tetragonal MnSe2Zn [P-4m2, tetragonal] was studied in r2SCAN+rVV10 (remark: not the ground state), where its orientationally averaged effective hole mass (harmonic average) equals 0.389 m0, its Hill-averaged shear modulus GH equals 16.10 GPa, its Young's modulus (Voigt–Reuss–Hill average) equals 40.03 GPa, its single-crystal elastic constant C11 equals 68.50 GPa, its single-crystal elastic constant C12 equals 24.95 GPa and its single-crystal elastic constant C13 equals 19.30 GPa.
Within PBEsol, monoclinic AgAlCsF6 [C2, monoclinic] (in the unit cell of RbAgAlF6) is found to have a calculated band-gap energy of 0.00 eV.
Within r2SCAN, In2O3 [R3m] is found to have a cell volume per atom of 13.4 Å³/atom. When In2O3 (R-3c) is measured, the volume is 12.61 Å³/atom (diffraction).
Mo2STe3 [P-3m1] was studied in optPBE-vdW, where its calculated band-gap energy equals 0.00 eV.
Within PBEsol, monoclinic CGe4Si3 [Pm, monoclinic] (-3.6% biaxial (100) strain at constant perpendicular cell length) is found to have a softest optical mode frequency at q = 0 (negative if unstable) of 34.04 cm⁻¹.
tetragonal AlLiSe2 [P-4m2, tetragonal] was studied in PET-MAD-S 1.6 (machine-learned potential), where its single-crystal elastic constant C44 equals 22.87 GPa, its ν_VRH equals 0.277, its speed of sound (longitudinal, polycrystalline) equals 4.504 km s⁻¹, its aggregate shear-wave velocity VS equals 2.501 km s⁻¹ and its θD from elastic constants equals 291.9 K.
Within PBEsol, tetragonal AuNa5O2Te [P4/mmm, tetragonal] is found to have a cell volume per atom of 21.3 Å³/atom.
trigonal F6LiSrZn [P312, trigonal] (+1.5% biaxial (0001) strain at constant perpendicular cell length) was studied in HSE06, where its DOS near EF (about ±0.2 eV) equals 0.945 states/eV per atom, its E_strain equals 2.333 meV atom⁻¹ and its ⟨σ∥⟩ (tension positive) equals 1.720 GPa.